MgInAlO4 (space group P2/m)
functional: a hybrid's calculation of manganese's light (HSE06 ΔSCF on r²SCAN+U's structure, scaled to measurement)
E(²E) of Mn⁴⁺: 1.95 eV

monoclinic TiAs₂O₇ (space group No. 5)
functional: a hybrid's calculation of manganese's light (HSE06 ΔSCF on r²SCAN+U's structure, scaled to measurement)
E(²E) of Mn⁴⁺: 1.78 eV

ZnAl₂O₄ spinel (space group No. 227)
functional: a hybrid's calculation of manganese's light (HSE06 ΔSCF on r²SCAN+U's structure, scaled to measurement)
E(²E) of Mn⁴⁺: 1.87 eV

LiInMo2O8 (space group C2/c)
functional: a hybrid's calculation of manganese's light (HSE06 ΔSCF on r²SCAN+U's structure, scaled to measurement)
E(²E) of Mn⁴⁺: 1.78 eV

InAlO3 (space group R3m)
functional: a hybrid's calculation of manganese's light (HSE06 ΔSCF on r²SCAN+U's structure, scaled to measurement)
E(²E) of Mn⁴⁺: 1.98 eV

Zr(HPO3)2 (space group P-3m1)
functional: a hybrid's calculation of manganese's light (HSE06 ΔSCF on r²SCAN+U's structure, scaled to measurement)
E(²E) of Mn⁴⁺: 1.74 eV

trigonal RbInW₂O₈ (space group No. 164)
functional: a hybrid's calculation of manganese's light (HSE06 ΔSCF on r²SCAN+U's structure, scaled to measurement)
E(²E) of Mn⁴⁺: 1.72 eV

wolframite InTaO4 (space group P2/c)
functional: a hybrid's calculation of manganese's light (HSE06 ΔSCF on r²SCAN+U's structure, scaled to measurement)
E(²E) of Mn⁴⁺: 1.77 eV

orthorhombic AgTaO(SeO₃)₂ (space group No. 63)
functional: a hybrid's calculation of manganese's light (HSE06 ΔSCF on r²SCAN+U's structure, scaled to measurement)
E(²E) of Mn⁴⁺: 1.83 eV

orthorhombic NaCa₅TaO₈ (space group No. 71)
functional: a hybrid's calculation of manganese's light (HSE06 ΔSCF on r²SCAN+U's structure, scaled to measurement)
E(²E) of Mn⁴⁺: 1.90 eV

rhombohedral Mg₂InNbO₆ (space group No. 146), ion: Mn4+
functional: a hybrid's calculation of manganese's light (HSE06 ΔSCF on r²SCAN+U's structure, scaled to measurement)
E(²E) of Mn⁴⁺: 1.87 eV

titanite-type CaAlTaO₅
functional: a hybrid's calculation of manganese's light (HSE06 ΔSCF on r²SCAN+U's structure, scaled to measurement)
E(²E) of Mn⁴⁺: 1.82 eV